Calculated properties

DFT-PBEsol run on La2Sb (Pnma), (100) surface, 10.3 Å film finished: work function = 2.6 eV
DFT (LDA) run on TaZr3Se8 (R-3m), sheet, 2 layers finished: density of states within about 0.2 eV of the Fermi energy = 0.359 states/eV per atom
DFT-r2SCAN run on ordered In0.5Al0.5Se (Cc) finished: electron effective mass m* = 0.26 m_e
DFT-r2SCAN run on LaAg2Sn2 (I4/mmm), (100) surface, 6.8 Å film finished: work function = 3.8 eV
HSEsol run on NiNbTe5 (Cmcm) finished: theoretical VBM–CBM gap = 0.0 eV
TPSS run on Sc2NbB6 (P6/mmm), neutral B vacancy, 27-atom cell, from the pure elements (remark: doubtful: it includes the strain energy of another functional's geometry) finished: E_form = 3.7 eV
DFT-PBEsol run on tetradymite-type Bi2Se2Te, Ca_Bi center, 1 in 14 finished: theoretical maximum gap around the Fermi energy = 0.791 eV, theoretical gap between the highest occupied and lowest unoccupied levels = 0.000 eV; vs experimental value: undoped Bi2Se2Te (alloy, R-3m): band gap 0.25 eV (ARPES at 10-80 K)
DFT (LDA) run on Co7Fe5 (P3m1), Mn_Co center (site 7 of 7), 14.3% Mn (remark: doubtful) finished: density of states within about 0.4 eV of the Fermi energy = 1.550 states/eV per atom, spin polarisation in the vicinity of the Fermi level = -18.30 %, cell spin magnetic moment = 17.69 μB, max. atomic spin moment ms = 2.286 μB
DFT-PBEsol run on wurtzite AlN (P63mc), V substituting for Al, 1 in 36 finished: substitutional energy = 2.6 eV
DFT-PBEsol run on Bi3SeS3 (P2_1/m), (010) facet, 3.8 Å film finished: work function = 4.5 eV
DFT-HSE06 run on Rh2In2Sn (P4/mbm), (100) surface, 10.6 Å film (remark: doubtful: it includes the strain energy of another functional's geometry) finished: E_surf = 1.3 J/m²
optB88-vdW run on W2Ir2PO9 (Pm), middle pair finished: density of states within about 0.4 eV of the Fermi energy = 0.294 states/eV per atom
rVV10 run on 1T-TiSe2 finished: density of states within about 0.4 eV of the Fermi energy = 0.408 states/eV per atom
DFT-PBEsol run on AuCuIn (I4mm) finished: formation enthalpy = -0.1 eV/atom
DFT-HSE06 run on HfPo (P6_3/mmc) (remark: doubtful: it includes the strain energy of another functional's geometry) finished: formation enthalpy = -0.2 eV/atom
MACE-MPA-0 (machine-learned potential) run on Rh5HfY4 (P4/mmm) finished: modulus of rigidity (Hill average) = 38.82 GPa, E_VRH = 104.6 GPa, single-crystal elastic constant C11 = 166.5 GPa, single-crystal elastic constant C12 = 89.05 GPa, single-crystal elastic constant C13 = 84.90 GPa, single-crystal elastic constant C33 = 178.6 GPa
DFT-r2SCAN run on Ag2Pd9Nb (P4/mmm), Cd_Ag center, 1 in 4 finished: density of states within about 0.4 eV of the Fermi energy = 0.755 states/eV per atom
DFT-r2SCAN run on rock-salt NbC, Y_Nb center, 1 in 27 finished: density of states within about 0.4 eV of the Fermi energy = 0.353 states/eV per atom
DFT-PBEsol run on YBi2ScO6 (P1) finished: strong-absorption onset (α = 10 μm⁻¹) = 3.042 eV, optical reflectivity at a wavelength of 589 nm = 20.42 %, n at 589 nm = 2.649, k (589 nm) = 0.000, n at 193 nm = 2.090, k (193 nm) = 1.888
SOGGA run on NbWS2Te2, neutral W vacancy in a sheet, 36-atom cell, from the pure elements (remark: doubtful: it includes the strain energy of another functional's geometry) finished: E_form = 3.5 eV
DFT-r2SCAN run on Pb7SeTe6 (P-1) finished: a-axis length = 4.585 Å, b = 10.26 Å, cell length c = 11.23 Å
M06-SX run on AgLi2PSe4 (I-42m) finished: median energy of optical excitations = 6.607 eV
DFT-r2SCAN run on ThNF (R-3m), (10-10) facet, 5.7 Å film finished: E_surf = 1.5 J/m²
BEEF-vdW run on InCuTiMg (P4mm), (110) facet, 6.4 Å film finished: theoretical VBM–CBM gap = 0.0 eV
DFT-r2SCAN run on PdCoFe10 (C2/m) finished: mass per unit volume = 8.302 g/cc, average nearest-neighbor distance = 2.465 Å, a-axis length = 8.243 Å, b = 5.750 Å, cell length c = 6.449 Å, β (conventional cell) = 108.7 deg
DFT-PBEsol run on MnSi2 (I4/mmm), (001) facet, 3.7 Å film finished: work function = 4.8 eV
DFT-r2SCAN run on CuTa2 (Fmmm) finished: density of states within about 0.4 eV of the Fermi energy = 0.721 states/eV per atom
DFT-PBEsol run on WTa3Ca3N8 (R-3m), O_N center (6-fold site), 1 in 16 finished: density of states within about 0.4 eV of the Fermi energy = 0.382 states/eV per atom
r²SCAN+D3(BJ)-ATM run on ScSrAs (P4/nmm), (100) facet, 10.6 Å film finished: density of states within about 0.2 eV of the Fermi energy = 0.710 states/eV per atom
TASK run on KTeOF3 (P2_1), Sb_Te center, 1 in 4 finished: cell spin magnetic moment = 1 μB, max. atomic spin moment ms = 0.332 μB
DFT-r2SCAN run on AlPd7 (Fm-3m), V_Pd^0 center (next to 2 Al and 10 Pd), 32-atom cell finished: avg. 1NN radial relaxation around the defect (+ outward, − inward) = -0.052 Å, maximum host-atom displacement = 0.072 Å
r²SCAN+SOC run on Ti2CSb (P6_3/mmc), (10-10) facet, 8.3 Å film (remark: doubtful: it includes the strain energy of another functional's geometry) finished: E_surf = 2.2 J/m²